When AsGaInSb (P4/mmm) is calculated with HSE, the volume is 23.5 Å³ per atom.
We ran r²SCAN on Mg₂MoN₃ (C2/c) and found that its volume is 11.7 Å³ per atom.
When NaLiTa2S4 (P-3m1) is calculated with rVV10, the volume is 17.0 Å³ per atom.
When K₂N₄TiW (I4̄) is calculated with GGA-PBEsol, the volume is 17.2 Å³ per atom.
When Cu₄Pt₅Rh (P4/mmm) is calculated with r²SCAN, the volume is 13.7 Å³ per atom.
We ran GGA-PBEsol on BiGdO₂S (Cm) and found that its volume is 19.8 Å³ per atom.
When Ba₂Mo₂NO₅ (P4/mmm) is calculated with HSE12s, the volume is 12.8 Å³ per atom.
When Hg₂MgTe₅Zn₂ (C222₁) is calculated with r²SCAN, the volume is 32.3 Å³ per atom.
We ran r²SCAN on IrLa₈RuZn₆ (Cmmm) (pressurized to 1 GPa) and found that its volume is 24.9 Å³ per atom.
When CoMnNi₃ (I4mm) is calculated with r²SCAN, the volume is 11.4 Å³ per atom.
When Hf₂S₅Te₃Zr₂ (Pm) (uniaxial strain ε = -3.6% along [001]) is calculated with rev-vdW-DF2, the volume is 25.0 Å³ per atom.
We ran LDA on C2H3N (P21/c) (at 6 GPa) and found that its volume is 7.1 Å³ per atom. Experimentally, C2H3N (P21/c) at ambient pressure has a volume of 11.06 Å³/atom (201 K, diffraction).
When LiNbTe₂ (P6₃/mmc) is calculated with WC, the volume is 22.7 Å³ per atom.
When In₂MoO₆ (I4̄2m) is calculated with GGA-PBEsol, the volume is 12.9 Å³ per atom.
We ran r²SCAN on Ag₂HgOSiTe₃ (Cm) and found that its volume is 28.3 Å³ per atom.
We ran HSE on AsCa₄K₄P₃ (P1̄) and found that its volume is 32.0 Å³ per atom.
When SSe₅TiZr₂ (P3m1) is calculated with r2SCAN+rVV10, the volume is 24.1 Å³ per atom.
We ran LDA on GeSc₂Se₂Te₂ (R3̄m) and found that its volume is 27.0 Å³ per atom.
When Ag₂Pt₃Ti (Cmmm) is calculated with LDA, the volume is 15.0 Å³ per atom.
When C₅H₅BrClN (Pca2₁) is calculated with HSE06+D3(BJ), the volume is 12.4 Å³ per atom. When it is measured, the volume is 12.89 Å³/atom (297 K, diffraction).
We ran GGA-PBEsol on Cu₂IrNi (I4/mmm) ((100) in-plane biaxial strain of -0.8%) and found that its volume is 11.9 Å³ per atom.
When Se₃Sr₄Te (I4/mmm) is calculated with PET-MAD-S 1.6+D3(BJ) (machine-learned potential), the volume is 31.9 Å³ per atom.
When O₆Pb₂ScTa (P4/mbm) is calculated with HSE, the volume is 13.4 Å³ per atom.
When HfRh (Pmma) is calculated with HSEsol, the volume is 16.9 Å³ per atom. In the lab, HfRh (Pm-3m) shows a volume of 16.80 Å³/atom (diffraction).
When Mo₁₃Nb₃ (Amm2) is calculated with HSE, the volume is 15.8 Å³ per atom.
We ran r²SCAN on CaLaNi₈Sr₂ (R3m) (pressurized to 4 GPa) and found that its volume is 15.5 Å³ per atom.
When MoP₂ (Cmc2₁) (uniaxial strain ε = -0.75% along [100]) is calculated with GGA-PBEsol, the volume is 14.3 Å³ per atom.
We ran r²SCAN on Sn₃U (Pm3̄m) (remark: not the ground state; doubtful) and found that its volume is 25.6 Å³ per atom. As measured, it has a volume of 24.75 Å³/atom (diffraction).
We ran CHGNet 0.3.0+D3(BJ) (machine-learned potential) on AsPSb₂Si₂Zn₂ (C2) ((001) in-plane biaxial strain of +3%) (remark: doubtful: it relaxed to a cell whose proportions differ from the given one's by over 8%) and found that its volume is 23.4 Å³ per atom.
When La₂NORh₄Si₄ (P4/mmm) is calculated with MACE-MPA-0 (machine-learned potential), the volume is 16.1 Å³ per atom.
When karrooite (MgTi2O5) (Cmcm) is calculated with PET-OMAD-S (machine-learned potential), the volume is 11.3 Å³ per atom. In experiments on it, the volume is 11.37 Å³/atom (diffraction).
We ran PET-OMat-S+D3(BJ) (machine-learned potential) on Bi₂SbTe₃ (P3̄m1) (uniaxial strain ε = -3% along [0001]) and found that its volume is 32.7 Å³ per atom.